HfTe₂, sheet
functional: r²SCAN
E_vac − E_VBM: 4.84 eV

ordered GaP₀.₅As₀.₅, (100) film, t_film ≈ 8 Å, surface ∥ parent {11-20}_hex, Sb replacing the outermost As
functional: revPBE
theoretical min. direct gap: 1.773 eV

CoCuAl, (100) film, ~7 Å thick, outermost Al replaced by Sn
functional: GGA-PBEsol
net magnetization: 0.15 μB/atom

L12 Fe₃Ge, (111) slab, slab thickness = 8.3 Å
functional: GGA-PBEsol
electron work function: 4.78 eV

Li2GeTeO6 in R3
functional: GGA-PBE
lattice parameter a: 5.061 Å
c: 13.24 Å
lab value: a = 4.996, c = 14.335 Å (single crystal, 273 K, single-crystal X-ray diffraction)

PdTaNbS₆ in #8, sheet, 1 monolayer
functional: r2SCAN+rVV10
electron work function: 5.71 eV

Au in Fm-3m, (001) surface, 10.2 Å film
functional: optB88-vdW
theoretical E_g: 0.00 eV
lab value: bulk Au (Fm-3m): band gap = 0 eV (a metal, no gap)

CoNiAl₂ in #4, (001) slab, slab thickness = 18.3 Å
functional: GGA-PBEsol
DOS near E_F (about ±0.2 eV): 0.717 states/eV per atom